Simulation summary

platinum, thin film exposing the (111) face, about 9 Å thick, with Co for the outermost Pt | DFT (PBEsol) | net magnetization: 1.2 μB/atom
YVO3 (yttrium vanadium oxide) (Pnma, No. 62), barium replacing yttrium, 25% Ba | SCAN+rVV10 | theoretical largest E_g near the Fermi energy: 1.208 eV | theoretical gap between the highest occupied and lowest unoccupied levels: 0.000 eV [measured: YVO3 (Pnma): optical gap 1.6 eV (at a low temperature, by spectroscopic ellipsometry, on a single crystal)]
Y2Pd3ZnSi4 (yttrium palladium zinc silicide) (P-4m2, No. 115), silver replacing palladium (4-fold site), 1 in 12 | DFT (PBEsol) | mean density of states in a window of roughly ±0.4 eV centred on E_F: 0.323 states/eV per atom
Cs2PtCl4 (P4/mmm), Ga substituting for Pt, 1 in 4 | hybrid DFT (HSE06) | theoretical largest E_g near the Fermi energy: 1.622 eV | theoretical gap between the highest occupied and lowest unoccupied levels: 1.273 eV | net spin magnetisation per cell: 1 μB | largest local magnetic moment (spin contribution): 0.325 μB
HfZrO (P3m1) | BEEF-vdW | mean density of states in a window of roughly ±0.4 eV centred on E_F: 0.298 states/eV per atom
HP-clinoenstatite magnesium metasilicate, antimony replacing silicon, 1 in 12 | hybrid DFT (HSE06) | theoretical largest E_g near the Fermi energy: 2.557 eV | theoretical gap between the highest occupied and lowest unoccupied levels: 1.886 eV | net spin magnetisation per cell: 1 μB | largest local magnetic moment (spin contribution): 0.360 μB [measured: undoped MgSiO3 (enstatite, Pbca): band gap 8.8 eV (300 K, normal-incidence specular reflectance)]
NbCo3C4 (niobium cobalt carbide) (Pm-3m, No. 221) | DFT (r2SCAN) | volumetric mass density: 7.363 g/cm3 | mean nearest-neighbor separation: 2.077 angstrom | a: 4.154 angstrom | average bond length from Nb to its 6 closest atoms: 2.077 angstrom | average bond length from Co to its 6 closest atoms: 2.077 angstrom
BaAuZn2Si (barium gold zinc silicide) (I4mm, No. 107) | PET-OMat-S (machine-learned potential) | formation energy: -0.4 eV/atom
spinel magnesium orthosilicate, beryllium replacing silicon, 1 in 4 | GAM (remark: doubtful: it includes the strain energy of another functional's geometry) | substitution energy E_sub: 6.9 eV
TlCuMnSe2 (thallium copper manganese selenide) (I-4m2, No. 119), indium replacing manganese, 1 in 5 | GAM (remark: not the ground state) | net spin magnetisation per cell: 19.07 μB | largest local magnetic moment (spin contribution): 4.242 μB
Ta3VN4 (tantalum vanadium nitride) (P-6m2, No. 187) | DFT (PBEsol) (remark: without LO-TO splitting) | ω_max(Γ): 644 cm⁻¹
K5PdO2I (P4/mmm, No. 123) | DFT (r2SCAN) | a: 5.301 angstrom | length of lattice vector c: 9.235 angstrom
In5GaAl4P6Sb4 (Cm) | PET-OMat-S (machine-learned potential) | K_0: 53 GPa
Sr2AlBiO6 (I4/m), (100) surface, 8.3 Å film | hybrid DFT (HSE06) | E_vac − E_VBM: 6.6 eV
ZrAu2 (I4/mmm), (100) surface, 8.9 Å film | DFT (r2SCAN) | mean nearest-neighbor separation: 2.808 angstrom | distance between the top and bottom atomic planes of the slab: 7.066 angstrom | minimum nearest-neighbour distance: 2.762 angstrom
FePdP (iron palladium phosphide) (P4/nmm, No. 129), (100) face, 10.8 Å film | DFT (PBEsol) | E_surf: 1.9 J m⁻²